Simulation summary

Ga4Al2P3As3 (P-4m2, tetragonal), +4.5% [100] uniaxial strain; HSE06; computed Eg: 1.68 eV
CdZn5S4Te2 (Cm, monoclinic); PET-MAD-S 1.6 (machine-learned potential) (remark: without LO-TO splitting); top zone-centre optical mode: 316 cm^-1
ZrSn3S6Se2 (C2/m, monoclinic); AK13; conduction-band effective mass: 0.63 m_e
YSc3As3S (Amm2, orthorhombic); PET-OMAD-S (machine-learned potential); shear sound speed (polycrystalline): 3.381 km s⁻¹; elastic Debye temperature θD: 410.5 K
LaYCu2Se4 (P-3m1, trigonal); PBEsol; single-crystal elastic constant C44: -1.58 GPa
FeNiSi2 (P4/mmm, tetragonal); PBEsol; magnetization M: 0.17 μB/atom
TaRh2Ni (P4/mmm); LDA (VWN); average DOS within approximately ±0.2 eV of the Fermi level: 0.855 states/eV per atom; mean magnitude of the group velocity on the Fermi surface: 2.733 10⁵ m/s
RuNi2Ag (R-3m, rhombohedral); r2SCAN-L; average DOS within approximately ±0.2 eV of the Fermi level: 1.116 states/eV per atom; mean magnitude of the group velocity on the Fermi surface: 3.215 10⁵ m/s
ordered PbSnSeTe0.5S0.5 (Pmm2, orthorhombic); r2SCAN; average distance between S and its 6 nearest neighbours: 3.048 Å
InAlSb2 (P-4m2); PBEsol (remark: without LO-TO splitting); top zone-centre optical mode: 317 cm^-1
TaPt2 (Immm, orthorhombic), at 3 GPa; r2SCAN-L; atomic volume: 15.9 Å^3/atom [experiment: TaPt2 (Cmcm) at ambient pressure: volume = 15.90 Å³/atom (diffraction)]
Ga4N3As (P3m1, trigonal), +3% (10-10) biaxial strain, out-of-plane dimension fixed; MS-PBEl; average DOS within approximately ±0.2 eV of the Fermi level: 0.096 states/eV per atom